1. ilmenite-type CuVO3 (R-3, #148): AMSET without the carriers' screening of phonons (r2SCAN's bands fitted to HSE06's, with spin-orbit coupling) μh (AMSET, 300 K) 3 cm2/V·s, peak thermoelectric power factor (PF) for holes calculated with AMSET at room temperature 10.4 μW/(cm K²), Seebeck coefficient calculated with AMSET at room temperature and a hole concentration of 10¹⁹ cm⁻³ 563 μV K⁻¹, dimensionless figure of merit at room temperature, optimized over hole concentration, for an assumed phonon thermal conductivity 0.28, AMSET hole mobility along the second-best axis at room temperature 4 cm2/V·s, polar optical phonon scattering rate of holes in the pure crystal at room temperature 84.4 per ps
2. Ag2HgSnTe3S (Cm, #8): r2SCAN+rVV10 vertical energy gap from the conduction band edge to the next band up 1.80 eV, smallest energy separation to the next band among states near the valence band maximum 0.00 eV, minimum eigenvalue of the hole effective-mass tensor 0.22 m0, hole effective mass in the heaviest direction 1.52 m0, depth of the highest opposite-spin valence state below the valence band maximum 0.00 eV, energy separation between the highest and second-highest valence bands at the VBM k-point 0.24 eV
3. Na4PbSi2Se6 (C2, #5): r2SCAN+rVV10 frequency of the softest optical mode at the Brillouin-zone center 49 cm-1, highest vibrational frequency 524 cm-1
4. Ti5N2 (C2/c): DFT-r2SCAN crystal density 4.83 g/cm3, formation energy with respect to competing phases 30 meV/atom, energy of cohesion 5.93 eV/atom, D(EF) 0.52 per eV per atom
5. PdSeS (P212121): HSE06+D3 theoretical VBM–CBM gap 0.73 eV [experiment: PdSeS (PdS2 type): band gap = 0.65 eV]
6. ordered Mg0.75Zn0.25S (Pmn2_1, #31), temperature: 300, grain: 20: DFT-r2SCAN max. principal κL (300 K, BTE, r2SCAN) 14.45 W m-1 K-1, mean κ_lat at room temperature with no phonon–isotope scattering (r2SCAN phonon BTE) 14.47 W m-1 K-1, four-phonon (4ph) share of scattering among the phonons responsible for heat transport at room temperature from the Peierls–Boltzmann equation in r2SCAN 9.5 %, thermal-conductivity-weighted median phonon mean free path at room temperature from r2SCAN BTE calculations 95.9 nm, κ_lat along the a axis at room temperature from the phonon Boltzmann equation in r2SCAN 14.24 W m-1 K-1, lattice thermal cond. κ_latt ∥ b (T = 300 K, r2SCAN, Boltzmann eq.) 12.77 W m-1 K-1
7. ordered AgIn0.5Ga0.5S2 (I-4, #82): r2SCAN+rVV10 ΔHf -0.59 eV/atom
8. chalcopyrite AGSe: DFT-HSE06 mean atomic volume 25.1 Å³ per atom [experiment: volume = 24.42 Å³/atom (diffraction)]
9. benjaminite Ag3Bi7S12: r2SCAN+rVV10 incompressibility 51 GPa
10. Ca2Pd4In3 (Cmce, #64): DFT-r2SCAN electrical resistivity at 300 K 22.9 micro-ohm cm
11. SrZn2O3 (Immm): r2SCAN0 ε(0) 19.0
12. Sr2ZnF2 (I4/mmm): DFT-r2SCAN incompressibility 37 GPa
13. Pr3Ni2B2N3 (I4/mmm, #139): DFT-r2SCAN (remark: 4f moments left out) net spin moment 0.00 Bohr magnetons per atom
14. Hf3N (P6_322, #182), (11-21) face: DFT-r2SCAN surface energy 2.18 J/m²
15. Cu2TeBr (I-42d, #122): DFT-r2SCAN modulus of rigidity (G) 10 GPa, tensile modulus 28 GPa
16. La4O4Se2S (Amm2): DFT-r2SCAN theoretical VBM–CBM gap 1.95 eV
17. La3SbO7 (Cmcm, #63): r2SCANh (remark: without LO-TO splitting) maximum zone-center phonon frequency (no LO-TO splitting) 743 cm-1
18. Ti2V3C4 (C2/m), (101) surface: DFT-r2SCAN surface energy 2.20 J/m²
19. LiSnBr3 (R3c, #161): DFT-r2SCAN crystal density 4.01 g/cm3, formation energy with respect to competing phases 16 meV/atom, energy of cohesion 2.95 eV/atom
20. FeCo5Ga2 (P4/mmm): r2SCAN, with independent particles k (film, λ = 365 nm) 2.41, optical constant n of the film at a wavelength of 365 nm 1.89
21. Sc4GaS3 (I4/mmm): r2SCAN with the coupling to phonons Sommerfeld coefficient γ (r2SCAN, SOC-corrected where applicable) 5.83 mJ/(mol K²)
22. YAgSi (P-62m, #189): isotropic Eliashberg theory in PBEsol isotropic Eliashberg Tc 0.0 K
23. yttrium pyrogermanate (Y2Ge2O7) (P4_32_12, #96), (201) face: DFT-r2SCAN (remark: perhaps lowered by a distortion) surface energy 1.38 J/m²
24. KTl2MoF6 (Fm-3m, #225), (100) face: r2SCAN+U surface energy 0.22 J/m²